We ran HSE06@PBE on Sr₂PbMgNb₂O₉ (space group P3̄m1) (at 20 gigapascals) and found that its calculated band gap is 4.6 eV.

We ran DFT (LDA) on GaAl₂As₃ (space group Imm2) (uniaxially strained by -1.2% along [100]) and found that its calculated band gap is 1.2 eV.

When PbSrHfZrO₆ (space group F4̄3m) is calculated with DFT-PBEsol, the calculated band gap is 3.0 eV.

When ordered CdS₀.₇₅Se₀.₂₅ (space group Cm) (-4.5% (001) biaxial strain, out-of-plane dimension fixed) is calculated with HSE06@PBE, the calculated band gap is 1.9 eV.

We ran DFT-PBE on LuYCo₄ (space group F4̄3m) (uniaxially strained by +2% along [110]) and found that its calculated band gap is 0.0 eV.

We ran WC on NaCl-type magnesium telluride ((001) biaxial strain, ε = +0.5%) and found that its calculated band gap is 0.5 eV. Measurements on unstrained MgTe (phase not stated) find a band gap of 3.49 eV.

We ran DFT-PBEsol on HfSn3O8 (space group Fmm2) (at 3 GPa) and found that its calculated band gap is 2.8 eV.

We ran HSE06@PBE on a sheet of ordered Sn₀.₅Ge₀.₅SSe (uniaxial strain εxx = +1%, x ∥ shortest lattice vector) and found that its calculated band gap is 0.9 eV.

We ran DFT-r2SCAN on Ni2Cu2N (space group P4/mmm) and found that its calculated band gap is 0.0 eV.

We ran PBE0 on BaSrZr2O6 (space group P4/mmm) and found that its calculated band gap is 5.5 eV.

We ran DFT-PBE on Bi₄OSe₄Te (space group Cm) and found that its calculated band gap is 0.2 eV.

We ran HSE06@PBE on chalcopyrite CdGeP2 (space group I-42d) and found that its calculated band gap is 1.6 eV. In the lab, CdGeP2 (I-42d) shows a band gap of 1.8 eV.

We ran GLLB-SC on Ge4SSe2Te (space group Pm) (Pm order with 22% unlike pairs) and found that its calculated band gap is 1.2 eV.

When a sheet of In6TeS2Se3 is calculated with HSE06@PBE, the calculated band gap is 2.1 eV.

We ran HSE03 on a sheet of WSSe and found that its calculated band gap is 2.1 eV.

We ran WC on ordered Hf₀.₅Zr₀.₅WMo (space group Imm2) and found that its calculated band gap is 0.0 eV.